Sc2InGaO6 (space group R3), neutral In-on-Ga antisite, 40-atom cell
functional: HSE06 hybrid DFT
calculated widest gap in the density of states around EF: 4.961 eV
calculated gap between the highest occupied and lowest unoccupied levels: 4.961 eV

K2CdSe2O6 (space group R-3m)
functional: HSE06@PBE
calculated widest gap in the density of states around EF: 5.366 eV
calculated gap between the highest occupied and lowest unoccupied levels: 5.366 eV
experiment: band gap = 4.77 eV (powder, UV-vis diffuse reflectance)

GaAlN2 (space group P3m1), neutral Ga-on-Al antisite (site 2 of 3), 48-atom cell
functional: DFT (PBE)
calculated widest gap in the density of states around EF: 2.503 eV
calculated gap between the highest occupied and lowest unoccupied levels: 2.503 eV

2H-molybdenum disulphide (space group P63/mmc), W at the Mo position (W_Mo), 1 in every 8 substituted
functional: r2SCAN+rVV10
calculated widest gap in the density of states around EF: 0.859 eV
calculated gap between the highest occupied and lowest unoccupied levels: 0.859 eV

rhombohedral Ge1 Sb2 Se1 Te3 (space group R3m), As at the Te position (As_Te) (next to 3 Sb), 1 in every 12 substituted
functional: WC
calculated widest gap in the density of states around EF: 0.210 eV
calculated gap between the highest occupied and lowest unoccupied levels: 0.000 eV

trigonal Ga1 In1 N3 Sc1 (space group P3m1), neutral N monovacancy (V_N) (next to 3 In and 3 Sc), 24-atom supercell
functional: HSEsol
calculated widest gap in the density of states around EF: 1.610 eV
calculated gap between the highest occupied and lowest unoccupied levels: 0.000 eV
net spin magnetization integrated over the cell: 0.997 μ_B
highest spin magnetic moment among all atomic sites: 0.094 μ_B

cubic Cl1 Na3 O1 (space group Pm-3m)
functional: PBE0
calculated widest gap in the density of states around EF: 4.372 eV
calculated gap between the highest occupied and lowest unoccupied levels: 4.372 eV

orthorhombic Ba1 F4 Sr1 (space group Pmn21), neutral F monovacancy (V_F) (next to 3 Ba and 1 Sr), 24-atom supercell
functional: HSE06@PBE
calculated widest gap in the density of states around EF: 6.572 eV
calculated gap between the highest occupied and lowest unoccupied levels: 1.239 eV
net spin magnetization integrated over the cell: 1 μ_B
highest spin magnetic moment among all atomic sites: 0.035 μ_B

rhombohedral magnesium silicon nitride (space group R3m), O at the N position (O_N) (3-fold site), 1 in every 14 substituted
functional: DFT (PBEsol)
calculated widest gap in the density of states around EF: 0.218 eV
calculated gap between the highest occupied and lowest unoccupied levels: 0.071 eV
experiment: undoped MgSiN2 (wurtzite-type superstructure, orthorhombic, Pna21): band gap = 5.6 eV (powder, X-ray absorption and emission spectroscopy)

trigonal Ga1 In2 P3 (space group P3m1), Cd at the In position (Cd_In) (site 2 of 2), 1 in every 8 substituted
functional: HSE03
calculated widest gap in the density of states around EF: 1.162 eV
calculated gap between the highest occupied and lowest unoccupied levels: 0.000 eV

MgZn4SSe4 (space group Cm)
functional: DFT (PBE)
calculated widest gap in the density of states around EF: 1.343 eV
calculated gap between the highest occupied and lowest unoccupied levels: 1.343 eV

trigonal Cd2 Hg1 S3 (space group P3m1), neutral Hg antisite on the S site (Hg_S) (site 1 of 6), 36-atom supercell
functional: DFT (PBE)
calculated widest gap in the density of states around EF: 0.581 eV
calculated gap between the highest occupied and lowest unoccupied levels: 0.150 eV

KNaMg2As2 (space group Pmm2), S substituting for As (site 2 of 2), under -1.5% of biaxial strain in the (100) plane, 1 in 8
functional: rVV10
calculated widest gap in the density of states around EF: 0.762 eV
calculated gap between the highest occupied and lowest unoccupied levels: 0.000 eV

wollastonite (CaSiO3) (space group P-1), B substituting for Si (site 2 of 3), 1 in 6
functional: DFT-LDA
calculated widest gap in the density of states around EF: 4.481 eV
calculated gap between the highest occupied and lowest unoccupied levels: 0.255 eV

GeSi3O8 (space group Immm), Ga substituting for Ge, 1 in 4
functional: WC
calculated widest gap in the density of states around EF: 3.818 eV
calculated gap between the highest occupied and lowest unoccupied levels: 0.000 eV

Bi1 Sb3 Se4 Te2, neutral Se monovacancy (V_Se) (site 1 of 4) in a sheet, 20-atom supercell
functional: DFT (PBEsol)
calculated widest gap in the density of states around EF: 0.458 eV
calculated gap between the highest occupied and lowest unoccupied levels: 0.267 eV

Mg2Cd3Te5 (space group P1)
functional: HSE06@PBE
calculated widest gap in the density of states around EF: 1.691 eV
calculated gap between the highest occupied and lowest unoccupied levels: 1.691 eV
experiment: Cd0.6Mg0.4Te (alloy, F-43m): band gap = 2.35 eV (film, 5 K)

MoWSe4 (space group P-6m2), neutral H interstitial, 24-atom cell
functional: DFT-LDA
calculated widest gap in the density of states around EF: 0.479 eV
calculated gap between the highest occupied and lowest unoccupied levels: 0.000 eV
experiment: Mo0.5W0.5Se2 (monolayer, P63/mmc): optical gap = 1.57 eV (monolayer, 300 K, photoluminescence)

HfTiO4 (space group Pmc21), neutral Cu interstitial, 24-atom cell
functional: PBE0
remark: doubtful: the run may have ended in a false, metastable or unconverged electronic or spin state
calculated widest gap in the density of states around EF: 2.492 eV
calculated gap between the highest occupied and lowest unoccupied levels: 0.000 eV
net spin magnetization integrated over the cell: 0.001 μ_B
highest spin magnetic moment among all atomic sites: 0.005 μ_B
experiment: HfTiO4 (orthorhombic, Pbcn): optical gap = 3.42 eV (film, annealed, indirect allowed transition, XPS Hf:Ti 0.38:0.62, optical absorption)

monoclinic Ge4 S1 Se2 Te1 (space group Pm)
functional: DFT-LDA
calculated widest gap in the density of states around EF: 0.712 eV
calculated gap between the highest occupied and lowest unoccupied levels: 0.712 eV

LiBSiO4 (space group I-4), Zn substituting for B, 1 in 5
functional: PBE0
calculated widest gap in the density of states around EF: 6.856 eV
calculated gap between the highest occupied and lowest unoccupied levels: 0.000 eV
net spin magnetization integrated over the cell: 1 μ_B
highest spin magnetic moment among all atomic sites: 0.171 μ_B

hexagonal C3 Si2 Ti1 (space group P63mc), N at the C position (N_C) (next to 1 Si and 3 Ti), 16.7% N-doped
functional: HSE06 hybrid DFT
remark: doubtful: the k-mesh, or the interpolation on it, may be too coarse
calculated widest gap in the density of states around EF: 0.558 eV
net spin magnetization integrated over the cell: 0.440 μ_B
highest spin magnetic moment among all atomic sites: 0.360 μ_B

rhombohedral Cd8 Mg4 S19 Te1 Zn8 (space group R3m)
functional: r2SCAN meta-GGA
calculated widest gap in the density of states around EF: 1.962 eV
calculated gap between the highest occupied and lowest unoccupied levels: 1.962 eV

calcite-type aluminum orthoborate
functional: HSE06@PBE
calculated widest gap in the density of states around EF: 8.014 eV
calculated gap between the highest occupied and lowest unoccupied levels: 8.014 eV

trigonal Cd1 O4 Zn3 (space group P3m1), neutral Cd monovacancy (V_Cd) (site 2 of 2), 48-atom supercell
functional: HSE03
calculated widest gap in the density of states around EF: 0.891 eV
calculated gap between the highest occupied and lowest unoccupied levels: 0.000 eV
highest spin magnetic moment among all atomic sites: 0.491 μ_B
experiment: Cd1 O4 Zn3 (alloy, P63mc): band gap = 2.46 eV (film, near-band-edge luminescence)

trigonal Mo1 S2 Se2 W1 (space group P3m1), neutral S monovacancy (V_S) (next to 3 Mo), 24-atom supercell
functional: HSE06 hybrid DFT
calculated widest gap in the density of states around EF: 0.410 eV
calculated gap between the highest occupied and lowest unoccupied levels: 0.410 eV
experiment: Mo1 S2 Se2 W1 (alloy, P63/mmc): optical gap = 1.74 eV (nanostructure, UV-Vis absorbance)

LuSc2F9 (space group Cmmm), Bi substituting for Sc, 1 in 4
functional: HSE06 hybrid DFT
calculated widest gap in the density of states around EF: 7.440 eV
calculated gap between the highest occupied and lowest unoccupied levels: 7.440 eV

Li3SrGaTe4 (space group P-43m), Ti substituting for Ga, 1 in 4
functional: DFT (PBEsol)
remark: doubtful: the moment doesn't fit the electron count, so bands are partly filled on this k-mesh
calculated widest gap in the density of states around EF: 1.109 eV
calculated gap between the highest occupied and lowest unoccupied levels: 0.000 eV

trigonal Hf1 S3 Se1 Zr1 (space group P3m1), neutral S self-interstitial (S_i), 24-atom supercell
functional: HSE06 hybrid DFT
calculated widest gap in the density of states around EF: 1.162 eV
calculated gap between the highest occupied and lowest unoccupied levels: 1.162 eV

WMoS3Se (space group P3m1)
functional: PBE+D3(BJ)
calculated widest gap in the density of states around EF: 0.757 eV
calculated gap between the highest occupied and lowest unoccupied levels: 0.757 eV

cubic Mg4 Se3 Te1 (space group P-43m), As at the Se position (As_Se), 1 in every 12 substituted
functional: TPSS
calculated widest gap in the density of states around EF: 1.583 eV
calculated gap between the highest occupied and lowest unoccupied levels: 0.000 eV

orthorhombic SiSe2 (space group Ibam), Al substituting for Si, under +1% of biaxial strain in the (100) plane, 25% Al
functional: rev-vdW-DF2
calculated widest gap in the density of states around EF: 1.404 eV
calculated gap between the highest occupied and lowest unoccupied levels: 0.000 eV
experiment: undoped SiSe2 (phase not stated): band gap = 2.4 eV